When Al5CuCo (R3m) is calculated with PET-OMat-S (machine-learned potential), the volume per atom is 14.5 Å^3/atom.

When YUO4 (P4/mmm) (+1.6% biaxial strain in the (001) plane) is calculated with PBEsol+U+SOC (remark: doubtful), the density of states within about 0.2 eV of the Fermi energy is 0.197 states/eV per atom.

When TiNiO3 (R32) (88% unlike-species pairs, R32 ordering) is calculated with r2SCAN (remark: not the ground state), the volume per atom is 10.0 Å^3/atom. In experiments on TiNiO3 (R-3), the volume is 10.08 Å³/atom (diffraction).

We ran HSE06 on InSbSTe2 (Imm2) and found that its computed bandgap is 0.00 eV.

When Li2Pt3Ti (Cmmm) is calculated with PET-OMAD-S (machine-learned potential) (remark: without LO-TO splitting), the maximum zone-center phonon frequency (no LO-TO splitting) is 466 cm⁻¹.

We ran PBEsol on Heusler SnCo2Sc and found that its net magnetic moment μ is 0.26 μ_B/atom. In experiments on it, the saturation moment per atom is 0.255 μB (at 4.2 or 5 K).

When VMgO3 (R-3) (↑↓↑↓ spin stacking of (10-10) planes) is calculated with r2SCAN+D3(BJ)-ATM, the net magnetic moment μ is 0.00 μ_B/atom.

When Cu3CoSc4 (P4/mmm) (under biaxial strain of -3.6% in the (001) plane) is calculated with HSE06, the computed bandgap is 0.00 eV.